trigonal Cd<sub>5</sub>MgS<sub>2</sub>Te<sub>4</sub> in P3m1 by SOGGA => volume 30 Å³/atom
tetragonal GaAuNi<sub>2</sub> in P4/mmm, under biaxial strain of +2.4% in the (001) plane by r²SCAN-L => calculated band gap 0.0 eV
trigonal Zn<sub>2</sub>BePbS<sub>4</sub> in P3m1 by r2SCAN => hole mass (harmonic mean over directions) 0.863 m_e
tetragonal HgMg<sub>4</sub>SeTe<sub>4</sub> in I-4 by HSE06 => calculated smallest direct gap 2.487 eV
tetragonal Ag<sub>2</sub>BaBr<sub>8</sub> in I422 by optB88-vdW => energy of formation -1.0 eV/atom
orthorhombic PdBaP<sub>2</sub> in Cmcm by r2SCAN => energy of formation -0.9 eV/atom
orthorhombic chromium disilicide (CrSi<sub>2</sub>) in Fddd, under biaxial strain of +3% in the (001) plane by rev-vdW-DF2 => volume 12 Å³/atom; vs lab value: unstrained CrSi2 (P6422): volume 12.02 Å³/atom (diffraction)
IrPt2 in P-3m1 by PBEsol => energy of formation 0.1 eV/atom
orthorhombic niobium pentoxide (Nb<sub>2</sub>O<sub>5</sub>) in Fdd2 by AM05 => calculated band gap 3.9 eV; vs lab value: Nb2O5 (phase not stated): band gap 3.4 eV (approximate)
hexagonal Ga<sub>4</sub>Se<sub>3</sub>S in P6<sub>3</sub>mc by r²SCAN+D3(BJ) => hole mass (harmonic mean over directions) 0.367 m_e
Ti4ZnInN2 in P-6m2, -2% uniaxial strain along [1-100] by r2SCAN => mean transverse strain 0.437 %
orthorhombic SiZr<sub>2</sub>TiO<sub>8</sub> in Cmm2 by GW (G₀W₀@HSE06) => calculated band gap 4.4 eV